Simulation summary

* ordered MoS0.5SeTe0.5 (P3m1), P3m1 chemical order, 31% hetero-pairs: HSE03 theoretical band gap 0.64 eV
* Ti4WC5 (R-3m): DFT (LDA) theoretical band gap 0.00 eV
* GaAl2P2As (P3m1): DFT-PBE theoretical band gap 1.26 eV
* ordered In0.5Al1.5O3 (Cm): HSE06@PBE theoretical band gap 5.04 eV
* BaCd2P2 (P-3m1), +1.6% biaxial strain in the (0001) plane, other dimensions held: DFT-PBE theoretical band gap 0.62 eV; vs lab value: unstrained BaCd2P2 (P-3m1): band gap = 1.46 eV (powder, photoluminescence)
* PtSSe, sheet, on the lattice of SnSSe: HSE06@PBE theoretical band gap 1.92 eV
* B1 rubidium chloride: GW (G0W0@PBE) theoretical band gap 7.76 eV; vs lab value: band gap = 8.3 eV
* gallium monoarsenide, with the lattice vectors of AlAs: GW (G0W0@LDA) theoretical band gap 0.91 eV; vs lab value: unstrained GaAs (sphalerite, F-43m): band gap = 1.43 eV (at Γ)
* perovskite caesium calcium fluoride: DFT-HSE06 theoretical band gap 9.32 eV
* cubic perovskite barium metatitanate: DFT-HSE06 theoretical band gap 3.05 eV; vs lab value: band gap = 3.41 eV (thermal gap from high-temperature equilibrium conductivity (above 600 C), conductivity minimum vs PO2)
* RbAu5 (P6/mmm): SCAN theoretical band gap 0.00 eV
* Pb2Si (Imm2), -1.5% uniaxial strain along [100]: LAK theoretical band gap 0.00 eV
* copper monoxide, nanosheet: rSCAN theoretical band gap 0.00 eV
* spinel trisilicon tetranitride: B3LYP theoretical band gap 5.31 eV; vs lab value: band gap = 4.8 eV (c (cubic))
* ordered Mg0.75Zn0.25Se (Cm): DFT (LDA) theoretical band gap 1.88 eV
* ordered ZnS0.5Se0.5 (P-4m2): DFT-HSE06 theoretical band gap 2.84 eV
* WSiGe (P3212), +1.5% uniaxial strain parallel to [0001]: PBE0 theoretical band gap 1.07 eV
* ZnSiN2 (R3m): HSE06@PBE theoretical band gap 2.03 eV
* SnBrI, nanosheet, with the lattice vectors of PbBrI: HSE06@PBE theoretical band gap 2.79 eV
* Co2Ni2PbGe (P3m1), under 5 GPa: DFT-PBE theoretical band gap 0.00 eV
* ordered W0.25Mo0.75O3 (Pm): vdW-DF-cx theoretical band gap 1.32 eV
* Sr2HfSnO6 (Fm-3m): DFT-HSE06 theoretical band gap 5.77 eV
* BaB2S4 (Cc), +1.2% (100) biaxial strain: RPBE theoretical band gap 2.72 eV
* CuSnO2 (P4/nmm): r²SCAN+D3(BJ) theoretical band gap 0.00 eV